{"formula": "Na3InI6", "sg": "R-3", "xc": "LDA", "calculated energy band gap [eV]": 1.44}
{"formula": "Sc3NbO", "sg": "Pm-3m", "xc": "MS-PBEl", "calculated energy band gap [eV]": 0.00}
{"formula": "Cs2PbSb2", "sg": "Ibam", "xc": "r²SCAN+SOC", "calculated energy band gap [eV]": 0.49}
{"formula": "K2Te", "sg": "Fm-3m", "case": "under uniaxial strain of +4.5% in the [001] direction, other dimensions fixed", "xc": "HSE06", "calculated energy band gap [eV]": 2.76}
{"formula": "Pd3Al", "sg": "Pm-3m", "case": "cell parameters taken from Pd3In", "xc": "PBEsol+SOC", "calculated energy band gap [eV]": 0.00}
{"formula": "MnWV4", "sg": "I-4m2", "xc": "PBEsol+DMFT", "calculated energy band gap [eV]": 0.00}
{"formula": "TaHfSi", "sg": "Fmmm", "xc": "r²SCAN", "calculated energy band gap [eV]": 0.00}
{"formula": "LaYCu2O4", "sg": "P-3m1", "xc": "HSE06", "calculated energy band gap [eV]": 3.90}
{"formula": "CaB2SiO6", "sg": "R-3", "case": "biaxial ε_∥ = +1%, (11-20) plane", "xc": "HSE06", "calculated energy band gap [eV]": 7.83}
{"formula": "Cd2Zn3S2Te3", "sg": "R3m", "xc": "HSE06", "calculated energy band gap [eV]": 0.94}
{"formula": "CdAc2O4", "sg": "I4/mmm", "xc": "PBEsol", "calculated energy band gap [eV]": 0.58}
{"formula": "NaHgSbS4", "sg": "I-4", "xc": "r²SCAN", "calculated energy band gap [eV]": 2.01}
{"formula": "Fe3Co4Ge2", "sg": "P-3m1", "xc": "HSE06", "calculated energy band gap [eV]": 0.00}
{"formula": "ScInBiO2", "sg": "I4mm", "case": "biaxial ε_∥ = +1.2%, (001) plane", "xc": "revTPSS", "calculated energy band gap [eV]": 0.00}
{"formula": "barium monoferrite (BaFe2S4)", "xc": "LDA+U", "calculated energy band gap [eV]": 1.44}
{"formula": "KAuICl", "sg": "Cm", "xc": "HSE06", "calculated energy band gap [eV]": 4.23}
{"formula": "HfNbTa2C4", "sg": "P2/m", "xc": "HSE06", "calculated energy band gap [eV]": 0.00}
{"formula": "TaNb", "sg": "Fd-3m", "xc": "r²SCAN+rVV10", "calculated energy band gap [eV]": 0.00}
{"formula": "Sr2BiBr2", "sg": "I4/mmm", "xc": "GAM", "calculated energy band gap [eV]": 0.00}
{"formula": "In3Ga2Al2Sb7", "sg": "R3m", "xc": "PBE0", "calculated energy band gap [eV]": 0.97}
{"formula": "Hg3Se2Te", "sg": "Imm2", "case": "cell parameters taken from Cd3Se2Te", "xc": "HSE06", "calculated energy band gap [eV]": 0.00}
{"formula": "SnGe", "sg": "F-43m", "case": "at 0.5 GPa", "xc": "r²SCAN+D3(BJ)", "calculated energy band gap [eV]": 0.00}
{"formula": "NaCl-type InTe", "case": "biaxial ε_∥ = +2.4%, (111) plane", "xc": "WC", "calculated energy band gap [eV]": 0.00, "experimental value": "unstrained InTe (I4/mcm): band gap = 0.22 eV (polycrystal, optical absorption)"}
{"formula": "MoNbCN", "sg": "P21/m", "xc": "HSE06", "calculated energy band gap [eV]": 0.00}